Task: estimate the PBE result for elpasolite Cs2LiYCl6 (Fm-3m) (+0.5% biaxial strain in the (110) plane).
Answer: calculated smallest valence-to-conduction band gap at the same k-point 4.940 eV
When unstrained Cs2LiYCl6 (Fm-3m) is measured, the band gap is 7.5 eV (estimate from optical spectroscopy).

Q: What does PBE0@PBE give for AlB₇N₈ (Amm2, #38)?
A: The calculated smallest valence-to-conduction band gap at the same k-point is 5.186 eV.

Q: What does optB88-vdW give for the calcium hafnium tantalum oxide CaHfTa₂O₈ (P2, #3) (uniaxially strained by -1.6% along [001])?
A: The calculated smallest valence-to-conduction band gap at the same k-point is 4.062 eV.

Task: estimate the HSE06 result for AsBiO₄ (Cmcm, #63).
Answer: calculated smallest valence-to-conduction band gap at the same k-point 3.326 eV